Computed values

With HSE06 hybrid DFT, we obtain for Al8AsPSb6 (space group Amm2) (+3.6% shear strain between [001] and [100]) a computed band-gap energy of 1.38 eV.

With HSE06 hybrid DFT, we obtain for Zn₂SSe (space group P3m1, #156) (under 2 GPa pressure) a computed band-gap energy of 2.58 eV.

Calculations on Ba₂HfMnO₆ (space group P4/mmm, #123) with DFT (PBEsol) (remark: not the ground state) yield a computed band-gap energy of 0.00 eV.

Calculations on CsLaTi₂Te₆ (space group P6̄m2, #187) with DFT (PBE) yield a computed band-gap energy of 0.00 eV.

Calculations on RuFe₃Si₄ (space group R3, #146) ((0001) in-plane biaxial strain of +1%) with GW (G0W0 from PBE) (remark: doubtful: the step to a band edge, which was taken from another method's bands, may not hold here) yield a computed band-gap energy of 0.18 eV.

With mBJ, we obtain for TiSn₃S₆Se₂ (space group Cm, #8) ((001) in-plane biaxial strain of +2.4%) a computed band-gap energy of 0.86 eV.

Calculations on Li₂HfF₆ (space group P3̄1m, #162) with GW (G0W0 from PBE) yield a computed band-gap energy of 11.85 eV.

With DFT-LDA, we obtain for ZnS (space group P3m1, #156) ((0001) in-plane biaxial strain of -3.6%) a computed band-gap energy of 1.94 eV. As measured, unstrained ZnS (β, zincblende, F-43m) has a band gap of 3.84 eV.

With DFT (PBEsol), we obtain for AuGaOS (space group P3m1, #156) a computed band-gap energy of 0.00 eV.

Calculations on PbGeP₂ (space group R3m, #160) with optB86b-vdW (remark: doubtful: the gap is so narrow that the bands may be crossed or inverted) yield a computed band-gap energy of 0.06 eV.

Calculations on Mg₃ZnO₄ (space group Cmmm, #65) with HSE06@PBE yield a computed band-gap energy of 5.29 eV.

Calculations on MoRu₂Al (space group Fm3̄m, #225) (at the lattice parameters of TaRu₂Al) with PW91 yield a computed band-gap energy of 0.00 eV.

With r2SCAN meta-GGA, we obtain for Ba₂PbWO₆ (space group I4/m, #87) (at the lattice parameters of Ba₂CaWO₆) a computed band-gap energy of 1.63 eV.

Calculations on Sb2S2Te (space group I4/mmm) (on the lattice of In2S2Te) with DFT (PBE) yield a computed band-gap energy of 0.00 eV.

With DFT (PBE), we obtain for FeNiB (space group Fmmm, #69) ((010) in-plane biaxial strain of -1%) a computed band-gap energy of 0.00 eV.

Calculations on CaAl2ZrO6 (space group R32) with HSE06@PBE yield a computed band-gap energy of 5.60 eV.

Calculations on chalcopyrite MgSiN₂ (space group I4̄2d, #122) with HSE06@PBE yield a computed band-gap energy of 4.79 eV. Experimentally, MgSiN2 (wurtzite-type superstructure, orthorhombic, Pna21) has a band gap of 5.6 eV (powder, X-ray absorption and emission spectroscopy).

Calculations on InB₄N₅ (space group R3m, #160) with HSE06 hybrid DFT yield a computed band-gap energy of 0.00 eV.

Calculations on HfZrS₂Se₂ (space group P3̄m1, #164) ((0001) in-plane biaxial strain of -2%) with HSEsol (remark: doubtful: the step to a band edge, which was taken from another method's bands, may not hold here) yield a computed band-gap energy of 0.26 eV.

Calculations on a two-dimensional (2D) nanosheet of CrI₂ with HSE06 hybrid DFT yield a computed band-gap energy of 2.38 eV.

With r2SCAN meta-GGA, we obtain for Rb₃LiO₂ (space group Pn3̄m, #224) a computed band-gap energy of 1.48 eV.

With HSE06 hybrid DFT, we obtain for Sn₃Pb₃Si₂ (space group P3m1, #156) (+1% [11̄00] uniaxial strain) (remark: doubtful: the step to a band edge, which was taken from another method's bands, may not hold here) a computed band-gap energy of 0.00 eV.

With DFT-LDA, we obtain for CoNi2Si6 (space group P-3m1) (+1% biaxial strain in the (0001) plane) a computed band-gap energy of 0.00 eV.

With TPSS, we obtain for Hf₄C₃N (space group Cmmm, #65) (+3% [100] uniaxial strain) a computed band-gap energy of 0.00 eV.